{"compound": "AgAl3As2Se2", "space_group": "P-4m2, No. 115", "method": "PET-OMAD-S (machine-learned potential)", "c44 [GPa]": 33.18, "Poisson's ratio νH in the Hill approximation": 0.314, "vL (polycrystal) [km/s]": 4.766, "vt (polycrystal) [km/s]": 2.483, "elastic-constant Debye temperature TD [K]": 288.8}
{"compound": "IrBr3", "space_group": "C2/m, No. 12", "method": "r2SCAN+rVV10", "average volume per atom [Å^3/atom]": 26.2, "observed": "volume = 25.96 Å³/atom (diffraction)"}
{"compound": "HgZn3Te4", "space_group": "Cm, No. 8", "method": "DFT-HSE06", "ΔEf [eV atom⁻¹]": -0.52}
{"compound": "CaCo2Ge2", "space_group": "I4/mmm, No. 139", "system": "in the unit cell of BaCo2Ge2", "method": "DFT-r2SCAN", "lowest Γ-point phonon frequency excluding acoustic modes (imaginary reported as negative) [cm-1]": 78.23}